ordered YTe0.5S0.5 (R3m), (11-20) surface plane, slab thickness = 4.0 Å by MS-PBEl → density of states within about 0.2 eV of the Fermi level 0.837 states/eV per atom
Mo2Pd3 (I4/mmm) by DFT-PBEsol → volume 14.7 Å³ per atom
GdPtSi (I41md), (100) surface plane, slab thickness = 8.2 Å by DFT-r2SCAN → work function 3.67 eV
ordered Hf0.6Ti0.4S2 (C2/m), 2D sheet, 1-layer-thick film by rVV10 → computed smallest direct gap 0.549 eV
C2InSSc4 (P-6m2), neutral antisite S on the In sublattice, 32-atom host supercell by vdW-DF-C09 → density of states within about 0.4 eV of the Fermi level 0.306 states/eV per atom
Cu2S4SnZn (I-42m), substitutional Bi on the S site, site fraction 1/16 by DFT-PBEsol → substitution energy 2.15 eV
CoFe4Ni2Pd (I4mm) by DFT-r2SCAN → elastic constant C13 166.0 GPa, elastic constant C33 267.9 GPa, elastic constant C44 95.50 GPa, largest spin moment on one atom 3.102 μB, Poisson's ratio (Hill average) 0.349, longitudinal speed of sound in a polycrystal 5.455 km/s
CdPb4S3Te2 (Immm) by MACE-MPA-0 (machine-learned potential) → highest zone-centre vibration of the computed cell 251.0 cm⁻¹
chalcopyrite AlCuTe2 by GW (G0W0@r²SCAN) → computed widest gap near the Fermi level 1.876 eV, computed gap between filled and empty levels 1.876 eV; vs lab value: band gap = 2.06 eV
Mo2Re2S5SeTe2 (Pm) by vdW-DF2 (remark: doubtful: it includes the strain energy of another functional's geometry) → energy of mixing from Mo2Re2S5Te3 and Mo2Re2S5Se3 in the Pm structure -5.522 meV/atom
Fe4Ge2Lu, (100) surface slab, approx. thickness 10 Å, Pb instead of the outermost Ge by DFT-PBEsol → magnetic moment 0.74 μB per atom
ordered Hf0.5Zr1.5Pd (P4mm) by r²SCAN-L → density of states within about 0.4 eV of the Fermi level 0.724 states/eV per atom
La2PdRh2 (P4/mbm), (100) surface plane, slab thickness = 11.0 Å by EV93 → density of states within about 0.2 eV of the Fermi level 0.398 states/eV per atom
MoS2Se2Ta (P3m1), neutral interstitial Mo, 36-atom host supercell by DFT-r2SCAN (remark: doubtful: the cells may differ in a second way, such as a distortion that only some of them made, so their differences needn't come from the stated change) → density of states within about 0.4 eV of the Fermi level 0.402 states/eV per atom
W5Ta3Mo (Imm2) by EAM (force field) → bulk modulus 258 GPa
AlGaTe3 (Cc) by DFT-r2SCAN → volume 32.3 Å³ per atom
AlNiO4Sc (Imma), neutral antisite Sc on the Ni sublattice, 28-atom host supercell by DFT-r2SCAN (remark: not the ground state) → net spin moment of the cell 5 μB, largest spin moment on one atom 1.627 μB
Sb2SeY3 (P-3m1), (11-20) surface plane, slab thickness = 6.4 Å by r²SCAN+D3(BJ)-ATM (remark: doubtful: it includes the strain energy of another functional's geometry) → surface energy 1.23 J/m²
CuNi4Se8 (F-43m), (001) surface plane, slab thickness = 4.9 Å by DFT-HSE06 → work function 5.67 eV
As2CoLaNi (I-4m2), (100) surface plane, slab thickness = 4.1 Å by DFT-r2SCAN → density of states within about 0.2 eV of the Fermi level 0.485 states/eV per atom, spin polarisation near the Fermi level 0.61 %, largest spin moment on one atom 0.094 μB
Al4Ir3Rh (I4/mmm), substitutional Pb on the Al site, site fraction 1/16 by SG4 (remark: doubtful: it includes the strain energy of another functional's geometry) → substitution energy 4.35 eV
As3Cu4La4P (Imm2) by PET-OMat-S (machine-learned potential) → formation energy -0.96 eV per atom
Sr4HfO6 (R-3c), neutral Hf vacancy, 44-atom cell by r²SCAN+D3(BJ) → net spin moment of the cell 4 μB, largest spin moment on one atom 0.546 μB
L12 AgPd3, (111) surface plane, slab thickness = 6.8 Å by vdW-DF-cx (remark: doubtful: it includes the strain energy of another functional's geometry) → surface energy 1.74 J/m²